ZrSe3 (P21/m), +3% biaxial strain in the (001) plane by HSE06+D3(BJ) → calculated minimum direct energy gap 1.616 eV
Zn2AgCu3Si2Te8 (#5), (010)-plane biaxial strain: +0.5% by ωB97X → calculated minimum direct energy gap 5.154 eV, median optical transition energy 9.074 eV
CsIBr6 (R-3) by DD-r²SCANH → calculated minimum direct energy gap 3.447 eV, median optical transition energy 5.150 eV
In2TlKCl4 (#10) by DFT-r2SCAN → calculated minimum direct energy gap 2.258 eV
C16H11N3 (#2), at 3 gigapascals by r²SCAN+D4 → calculated minimum direct energy gap 1.768 eV
ordered Pb2SnS1.5Se1.5 (#8), -1.5% (100) biaxial strain, out-of-plane dimension fixed by r²SCANh+SOC → calculated minimum direct energy gap 0.445 eV
C6H4F8N2O6 (#2), +1.6% (100) biaxial strain, out-of-plane dimension fixed by HISS → calculated minimum direct energy gap 7.396 eV
C8H8OSe2 (#2), at 0.5 gigapascals by HSE06+D3 → calculated minimum direct energy gap 2.671 eV
In2CS (#122) by WC → calculated minimum direct energy gap 0.553 eV
CdBaNaSb (#216) by DFT (LDA) → calculated minimum direct energy gap 0.600 eV
C2H6Hg (#14), with the lattice vectors of C2H6Zn by r²SCAN+D3(BJ) → calculated minimum direct energy gap 4.564 eV
MoSiGe (P3212), -0.75% biaxial strain in the (11-20) plane by DFT-HSE06 → calculated minimum direct energy gap 0.935 eV
Ca2AgCuS2F2 (P-4m2) by B1WC → calculated minimum direct energy gap 2.409 eV, median optical transition energy 7.124 eV
MoLaN3 (#11), (001)-plane biaxial strain: -2% by WC → calculated minimum direct energy gap 1.204 eV
AuIrS4 (#10), (001)-plane biaxial strain: +1.5% by TASK → calculated minimum direct energy gap 1.164 eV
ordered CrAl0.5In0.5Se3 (#8), (001)-layered antiferromagnetic order by DFT-HSE06 → calculated minimum direct energy gap 1.798 eV, maximum local spin moment 3.203 Bohr magnetons
Sc3CuSiSe7 (P63) by PBE0 → calculated minimum direct energy gap 2.956 eV
ordered Hf0.5Zr0.5SSe (#10) by HSE06+D3(BJ) → calculated minimum direct energy gap 1.393 eV
LiAg2PSe4 (I-4), on the lattice of LiAg2SbSe4 by GW (G0W0 from r²SCAN) → calculated minimum direct energy gap 2.135 eV
Sn2ZrBaO7 (#5) by DFT-HSE06 → calculated minimum direct energy gap 4.356 eV
ordered Ba0.5Ca0.5Zn2As2 (#65) by DFT-HSE06 → calculated minimum direct energy gap 1.111 eV
BiAlMg2O6 (#146) by HSEsol → calculated minimum direct energy gap 3.279 eV
TiLa2SrO6 (#148) by DFT-HSE06 → calculated minimum direct energy gap 4.955 eV, G_VRH 52.38 GPa, isotropic Young's modulus in the Voigt–Reuss–Hill (VRH) scheme 135.5 GPa, elastic stiffness constant C11 226.8 GPa, elastic stiffness constant C12 93.48 GPa, elastic stiffness constant C13 43.58 GPa
rocksalt cadmium monosulfide, at 2.5 gigapascals by r²SCAN+SOC → calculated minimum direct energy gap 2.496 eV [expt.: CdS (P63mc) at ambient pressure: band gap = 2.42 eV]